Calculated properties

Within PET-MAD-S 1.6 (machine-learned potential), MnP-type platinum monosilicide is found to have an average volume per atom of 15.2 Å³/atom. Experiment gives PtSi (Pnma) a volume of 14.95 Å³/atom (diffraction).
Within SevenNet-l3i5+D3(BJ) (machine-learned potential), Hf$_2$PtNiGe$_2$ (P-4m2, tetragonal) is found to have an average volume per atom of 17.8 Å³/atom.
KSn2Cl5 (I4/mcm) was studied in PET-MAD-S 1.6 (machine-learned potential), where its average volume per atom equals 28.1 Å³/atom.
ordered Sn$_{0.2}$Ge$_{0.8}$Se (Cm, monoclinic) (-1% isotropic strain within the (001) plane) was studied in MACE-MPA-0 (machine-learned potential), where its average volume per atom equals 24.5 Å³/atom.
CaZn$_5$O$_6$ (P3m1, trigonal) was studied in GGA-PBEsol, where its average volume per atom equals 12.6 Å³/atom.
Within RPBE, Mo$_2$VN$_3$ (P-3m1, trigonal) (at a pressure of 1.5 GPa) is found to have an average volume per atom of 9.7 Å³/atom.
Hf$_2$VMoSi$_4$ (Pmmm, orthorhombic) was studied in GGA-PBE, where its average volume per atom equals 15.6 Å³/atom.
Ga$_2$AlAsSb$_2$ (I-4m2, tetragonal) was studied in PET-MAD-S 1.6 (machine-learned potential), where its average volume per atom equals 21.8 Å³/atom.